According to DFT (PBEsol), HfTiSi4 [Amm2] has a density of states within about 0.2 eV of the Fermi energy of 0.233 states/eV per atom. According to DFT-LDA, fluorite-type LaH2 [#225] has a density of states within about 0.2 eV of the Fermi energy of 0.314 states/eV per atom and an average band velocity magnitude at E_F of 5.120 10⁵ m/s. According to DFT (PBEsol), MnZnO2 [#187] (remark: not the ground state) has a density of states within about 0.2 eV of the Fermi energy of 0.162 states/eV per atom, an average band velocity magnitude at E_F of 3.354 10⁵ m/s, a spin polarization around the Fermi energy of 79.94 % and a largest local spin magnetic moment μ_spin of 4.369 Bohr magnetons. At the DFT (PBEsol) level, SrPI [#107] shows a density of states within about 0.2 eV of the Fermi energy of 0.208 states/eV per atom and an average band velocity magnitude at E_F of 2.545 10⁵ m/s. According to PBE+D3(BJ), AuSbCl2I2 [P3m1] has a density of states within about 0.2 eV of the Fermi energy of 0.628 states/eV per atom. At the DFT (PBE) level, Fe3GeS4O [#187] shows a density of states within about 0.2 eV of the Fermi energy of 1.051 states/eV per atom, a spin polarization around the Fermi energy of -46.70 % and a largest local spin magnetic moment μ_spin of 3.270 Bohr magnetons. At the LDA+U level, SnCuO2 [#99] shows a density of states within about 0.2 eV of the Fermi energy of 0.434 states/eV per atom and an average band velocity magnitude at E_F of 3.338 10⁵ m/s. At the DFT-LDA level, CaZrP2 [R-3m] shows a density of states within about 0.2 eV of the Fermi energy of 0.164 states/eV per atom and an average band velocity magnitude at E_F of 6.202 10⁵ m/s. At the DFT (PBE) level, TaVH [#8] shows a density of states within about 0.2 eV of the Fermi energy of 0.623 states/eV per atom and an average band velocity magnitude at E_F of 4.444 10⁵ m/s. According to DFT (PBE), fcc Fe [Fm-3m] (remark: not the ground state) has a density of states within about 0.2 eV of the Fermi energy of 1.490 states/eV per atom, an average band velocity magnitude at E_F of 3.716 10⁵ m/s, a spin polarization around the Fermi energy of 18.84 %, a G_H of 137.8 GPa, a modulus of elasticity (Hill average) of 337.6 GPa and an elastic constant C44 of 179.4 GPa. In experiments on Fe (Fm-3m), the Young's modulus is 120 GPa (austenite (fcc), 1185 K, dynamic technique) and the C44 is 77 GPa (fcc, 1428 K). In experiments on Fe (bcc, Im-3m), the shear modulus is 81.6 GPa. According to SCAN, W2Mo [#67] (under biaxial strain of +3.6% in the (001) plane) has a density of states within about 0.2 eV of the Fermi energy of 0.480 states/eV per atom. At the r2SCAN meta-GGA level, PdCo [#156] shows a density of states within about 0.2 eV of the Fermi energy of 0.804 states/eV per atom, an average band velocity magnitude at E_F of 3.733 10⁵ m/s, a spin polarization around the Fermi energy of -63.62 % and a largest local spin magnetic moment μ_spin of 2.047 Bohr magnetons. Measurements on PdCo (alloy, Fm-3m) find an ordered moment of 2 μB (for Co, neutron diffuse scattering). At the r2SCAN meta-GGA level, TiMoSi2 [#25] (under biaxial strain of +0.75% in the (001) plane) shows a density of states within about 0.2 eV of the Fermi energy of 0.415 states/eV per atom, an average band velocity magnitude at E_F of 5.770 10⁵ m/s, an E_strain of 1.516 meV atom⁻¹ and a direction-averaged in-plane stress σ_ip (positive for tension) of 2.387 GPa. At the SCAN level, WGeSi [#107] shows a density of states within about 0.2 eV of the Fermi energy of 0.103 states/eV per atom. According to DFT (PBE), MnNi2CoB2 [#8] has a density of states within about 0.2 eV of the Fermi energy of 0.878 states/eV per atom, a spin polarization around the Fermi energy of -34.27 % and a largest local spin magnetic moment μ_spin of 2.668 Bohr magnetons. At the DFT (PBEsol) level, Hf3Zr2CN4 [#160] (under biaxial strain of +2% in the (10-10) plane) shows a density of states within about 0.2 eV of the Fermi energy of 0.305 states/eV per atom, an E_strain of 14.28 meV atom⁻¹ and a direction-averaged in-plane stress σ_ip (positive for tension) of 9.784 GPa.